tetragonal scheelite BiVO₄ [I4₁/a, no. 88] (+0.8% biaxial strain in the (001) plane) was studied in r²SCAN+SOC, where its hole mass (harmonic mean over directions) equals 1.143 m_e, its energy relative to the unstrained cell equals 1.112 meV/atom and its mean in-plane stress, positive in tension equals 1.732 GPa.
Within r2SCAN, γ-TeO2 [P212121] is found to have a volume of 15.7 Å³ per atom. In experiments on it, the volume is 15.23 Å³/atom (diffraction).